Calculated properties

## BaNaF3 in Pm-3m
PET-MAD-S 1.6 (machine-learned potential) results
remark: without LO-TO splitting
highest optical phonon frequency at Γ: 491 1/cm

## SnTe, sheet
HSE06 results
ionization energy: 4.08 eV

## SnGeSeTe in R3m
rev-vdW-DF2 results
cell length a: 4.230 Å
unit-cell parameter c: 21.41 Å
mass density: 5.974 g cm⁻³
avg. NN distance r_NN: 2.874 Å

## AlSb, constrained to the GaSb lattice
PET-OMat-S (machine-learned potential) results
remark: without LO-TO splitting
highest optical phonon frequency at Γ: 307 1/cm
experiment: unstrained AlSb (F-43m): highest zone-centre phonon 319 cm⁻¹ (infrared reststrahlen reflectivity)

## Hf2Zr3O10 in I4/mmm, at 1.5 GPa
r²SCAN results
calculated minimum direct band gap: 4.021 eV

## Na2LaLuS4 in C2/m
r²SCAN results
calculated minimum direct band gap: 2.940 eV

## TiHf3O8 in I-42m, -1.2% axial strain in the [110] direction
PBE results
harmonic mean of the directional hole effective masses: 1.687 mₑ
strain-induced change in total energy: -0.054 meV per atom
uniaxial stress (tension positive): 0.041 GPa

## V4CN3 in Pm-3m, -1.2% axial strain in the [001] direction
r²SCAN results
mass density: 6.191 g cm⁻³
avg. NN distance r_NN: 2.033 Å
d_min(V–first shell): 2.033 Å
first-shell V bond distance (max.): 2.062 Å
average strain perpendicular to the loading direction: 0.208 %

## GaIn7As8 in Pm, (001)-plane biaxial strain: -2.25%, cell clamped out of plane
MACE-MPA-0 (machine-learned potential) results
strain-induced change in total energy: 12.28 meV per atom
mean biaxial stress (tension positive): -3.169 GPa

## LaCuC2O6 in R-3
GW (G0W0 from PBE) results
calculated minimum direct band gap: 2.991 eV

## Al3Ni2Tm in P6/mmm
PBE results
volume: 15.6 Å3/atom

## Al4GaInAs6 in C222, biaxially strained by +2.4% in the (001) plane
LDA results
harmonic mean of the directional hole effective masses: 0.136 mₑ

## Al3C2Si in P63/mmc
PBEsol results
lowest optical phonon frequency at Γ (imaginary shown as negative): 43.46 1/cm

## NbMoSe4 in P-6m2, at 6 GPa
PBE+D3(BJ) results
volume: 18.6 Å3/atom

## RuTi2TaO8 in Pmmm
SCAN results
D(E) averaged from about 0.4 eV below to about 0.4 eV above E_F: 0.292 states/eV per atom
spin polarization around the Fermi energy: -55.76 %
maximum spin magnetic moment on a single atom: 0.956 Bohr magnetons

## Bi4O4TeSe in Cmmm
r²SCAN results
volume: 19.6 Å3/atom

## Al9Fe2K in P6/mmm
PBE results
formation energy from the elements: -0.19 eV atom⁻¹

## TiAl2BaO6 in P4/mmm
SCAN results
volume: 10.2 Å3/atom

## Ga2InN3 in P3m1, biaxially strained by +2% in the (0001) plane
PBEsol results
harmonic mean of the directional hole effective masses: 0.285 mₑ
strain-induced change in total energy: 9.878 meV per atom
mean biaxial stress (tension positive): 6.147 GPa

## Zr2HfO6 in P-3m1, at 2 GPa
SevenNet-l3i5 (machine-learned potential) results
volume: 11.1 Å3/atom

## B1 HgTe
PBEsol results
mass density: 10.04 g cm⁻³
avg. NN distance r_NN: 3.005 Å
cell length a: 6.010 Å
minimum nearest-neighbour distance for Hg: 3.005 Å
experiment: HgTe (coloradoite, F-43m): density 8.09 g/cm³ (calculated from X-ray cell)

## MgCaCl4 in C2/m, C2/m atomic arrangement with 50% mixed pairs
PBE+D3(BJ) results
static dielectric constant κ: 5.7

## LuNaS2 in R-3m
PET-MAD-S 1.6 (machine-learned potential) results
remark: without LO-TO splitting
highest optical phonon frequency at Γ: 290 1/cm

## Al8P5As3 in Pm, on the lattice of Ga8P5As3
PBE+D3(BJ) results
remark: doubtful
electron effective mass: 0.32 mₑ

## wurtzite ZnO in P63mc
MACE-MPA-0+D3(BJ) (machine-learned potential) results
modulus of rigidity (Hill average): 38.96 GPa
Hill-averaged Young's modulus: 107.0 GPa
C11: 198.2 GPa
C12: 122.5 GPa
C13: 104.1 GPa
C33: 210.3 GPa
experiment: shear modulus 44.2 GPa (zincite, polycrystal, 298 K, 99% dense, ultrasonic interferometry), Young's modulus 122 GPa (single crystal), C11 209.7 GPa (zincite, single crystal, 298 K), C12 121.1 GPa (zincite, single crystal, 298 K), C13 105.1 GPa (single crystal, 300 K), C33 211 GPa

## ZrHfS2Se2 in P1, P1 atomic arrangement with 67% mixed pairs
PBEsol results
volume: 29.8 Å3/atom

## Ga3InO6 in Cm, at 9 GPa
PBEsol results
cell length a: 11.04 Å
unit cell dimension b: 3.039 Å
unit-cell parameter c: 6.405 Å
mass density: 6.721 g cm⁻³
avg. NN distance r_NN: 1.907 Å
d_min(In–first shell): 2.026 Å

## Hf2Zr3NbN6 in P3m1
PBE results
volume: 11.7 Å3/atom

## MnAl6 in Cmcm
AM05 results
D(E) averaged from about 0.4 eV below to about 0.4 eV above E_F: 0.342 states/eV per atom

## rhombohedral Al4C3, biaxially strained by +1.2% in the (11-20) plane
r²SCAN results
harmonic mean of the directional hole effective masses: 0.692 mₑ

## Hf2SnSiO8 in Pmmm
r²SCAN results
formation energy from the elements: -2.97 eV atom⁻¹

## FeNi3 in C2/m, (001)-plane biaxial strain: +1%, cell clamped out of plane
PBE results
mean biaxial stress (tension positive): 4.138 GPa